Simulation summary

Formula & Space group & experimental value & Theory & Result \\
\hline
CoGa3 & P42/mnm & - & revPBE & spin moment at the Co site 0.00 μ_B \\
alpha-CoI2 & P-3m1 & - & vdW-DF3-opt2 & spin moment at the Co site 1.12 μ_B \\
L21 Co$_2$MnSi & - & ordered moment = 0.75 μB (Heusler, for Co), ordered moment = 3.57 μB (Heusler, for Mn) & revPBE+D3 & spin moment at the Co site 1.08 μ_B; spin moment at the Mn site 2.86 μ_B \\
full-Heusler Co$_2$MnSn & - & ordered moment = 0.75 μB (L2_1, for Co), ordered moment = 3.6 μB (L2_1, for Mn) & r²SCAN & spin moment at the Co site 1.06 μ_B; spin moment at the Mn site 3.40 μ_B \\
FeSi-type CoSi & - & - & HSEsol & spin moment at the Co site 0.00 μ_B \\
CoP & Pnma & - & PBE+D3 & spin moment at the Co site 0.00 μ_B \\
pyrite CoS$_2$ & - & ordered moment = 0.882 μB (pyrite type, single crystal, for Co, 20 K, unpolarised neutron diffraction) & r2SCAN+D3 & spin moment at the Co site 1.03 μ_B \\
LaCoGe3 & I4mm & - & HSEsol & spin moment at the Co site 0.00 μ_B \\
shandite-type Co$_3$Sn$_2$S$_2$ & - & ordered moment = 0.3 μB (rhombohedral shandite, for Co, earlier transport measurements as cited) & PBEsol & spin moment at the Co site 0.34 μ_B \\
BaCoF$_4$ & Cmc2$_1$, orthorhombic & ordered moment = 3.4 μB (for Co, 4.7 K) & r2SCAN0 & spin moment at the Co site 2.65 μ_B \\
CoTiO3 & R-3 & ordered moment = 3.08 μB (ilmenite, for Co, 1.5 K, neutron powder diffraction) & r2SCAN+U & spin moment at the Co site 2.59 μ_B \\
columbite CoNb$_2$O$_6$ & - & - & revPBE & spin moment at the Co site 2.48 μ_B \\
CoPt3 & Pm-3m & ordered moment = 1.64 μB (L1_2 ordered, for Co, bulk, chemically ordered, polarized neutron scattering), ordered moment = 0.26 μB (for Pt, polarized neutron diffraction) & HSE06 & spin moment at the Co site 2.51 μ_B; spin moment at the Pt site 0.34 μ_B \\
spinel CoCr$_2$O$_4$ & Fd$\bar{3}$m, cubic & - & r2SCAN+U & spin moment at the Co site 2.48 μ_B; spin moment at the Cr site 2.45 μ_B \\
inverse spinel CoGa$_2$O$_4$ & Imma, orthorhombic & - & r2SCAN+U & spin moment at the Co site 2.59 μ_B \\
cubic CoSe$_2$ & Pa$\bar{3}$, cubic & - & revPBE+D3 & spin moment at the Co site 0.70 μ_B \\